Calculated properties

Calculations on CaMg2H6 (P4/mmm) (+2.4% biaxial strain in the (110) plane) with r2SCAN yield a static permittivity of 14.

With PBEsol, we obtain for In2C3N6 (R-3c) a static permittivity of 10.

Calculations on orthorhombic ordered GaP0.5As0.5 (Pmc2_1, no. 26) with r2SCAN yield a static permittivity of 12.

With r2SCAN, we obtain for gamma-tellurium dioxide (P2_12_12_1, no. 19) (+1.5% shear strain between [010] and [001]) a static permittivity of 15. Experiment gives unstrained TeO2 (P41212) a static permittivity of 23.44 (single crystal).

With PBEsol, we obtain for LiAlSnPbO6 (R3) a static permittivity of 14.

With LDA, we obtain for rutile germanium dioxide (P4_2/mnm, no. 136) a static permittivity of 13. In experiments on it, the static permittivity is 14.5 (single crystal, in the basal plane, infrared reflectance).

With PBEsol, we obtain for Y2VPO8 (I-4m2) a static permittivity of 11.

With r2SCAN, we obtain for rhombohedral Be2Se5Zn3 (R3m, no. 160) a static permittivity of 9.

With PBEsol, we obtain for tetragonal As5BGa4 (I-4, no. 82) (remark: doubtful) a static permittivity of 15.

Calculations on rhombohedral H6OsTh (R-3m, no. 166) (at 6 GPa) with PBEsol yield a static permittivity of 35.

Calculations on monoclinic Na2S2Se2SiZn (C2, no. 5) with PBEsol yield a static permittivity of 11.

Calculations on trigonal ordered MgSe0.5Te0.5 (P3m1, no. 156) with r2SCAN+D3(BJ) yield a static permittivity of 7.

Calculations on monoclinic ordered Ba2Si0.5Ge0.5S2Se2 (Pm, no. 6) (+0.75% uniaxial strain along [010]) with PBEsol yield a static permittivity of 13.

With r2SCAN+D3(BJ), we obtain for monoclinic AsCsZn (C2/m, no. 12) a static permittivity of 10.

Calculations on ZnHOF (R3m) (started as Cm) with SOGGA11 yield a static permittivity of 7.

Calculations on tetragonal K2S4SnSr (I-42m, no. 121) (-1.5% biaxial strain in the (001) plane) with r2SCAN+D3(BJ) yield a static permittivity of 9.

With PBEsol, we obtain for hexagonal Ac2O3 (P-3m1) (at 8 GPa) a static permittivity of 20.

With PBEsol, we obtain for monoclinic CuNbO3 (C2/m, no. 12) (remark: doubtful) a static permittivity of 19.

Calculations on tetragonal Li2N2Si (I4/mmm, no. 139) with PBEsol yield a static permittivity of 7.

With PBEsol, we obtain for orthorhombic lithium iodate (Pmn2_1, no. 31) a static permittivity of 9. Measurements on LiIO3 (P63) find a static permittivity of 6.6 (for longitudinal-wave transducer element).

Calculations on ZnZrO3 (R-3) (on the lattice of ZnTiO3) with PBEsol yield a static permittivity of 16.

Calculations on orthorhombic AlGa2N4Y (Pmm2, no. 25) with PBEsol yield a static permittivity of 12.

Calculations on rhombohedral Al2BiNaO6 (R3, no. 146) (on the lattice of NaTi2BiO6) with r2SCAN (remark: doubtful) yield a static permittivity of 17.

Calculations on tetragonal Cd2Cl2F4InTl (I4mm, no. 107) (at 1 GPa) with PBEsol yield a static permittivity of 20.

Calculations on orthorhombic ordered MgS0.6Se0.2Te0.2 (Imm2, no. 44) with PBEsol yield a static permittivity of 7.

With r2SCAN, we obtain for tetragonal cesium tetrafluoroaluminate (P4/mmm, no. 123) a static permittivity of 6.

With r2SCAN, we obtain for LiSbO2 (C2/c) a static permittivity of 8.

Calculations on MgZnTe2 (P-4m2) with r2SCAN+D4 yield a static permittivity of 9.

Calculations on tetragonal scheelite bismuth vanadate (+2% biaxial strain in the (001) plane) with r2SCAN yield a static permittivity of 127. In the lab, unstrained BiVO4 (C2/c) shows a static permittivity of 68 (polycrystal, microwave measurement at 5 GHz).

Calculations on cubic Cs2H6InNa (Fm-3m, no. 225) with PBEsol yield a static permittivity of 10.

Calculations on IrSnTe (P21/c) with PBEsol (remark: doubtful) yield a static permittivity of 34.

With PBEsol, we obtain for brownmillerite-type In2O5Sr2 (-1% uniaxial strain along [001]) (remark: doubtful) a static permittivity of 14.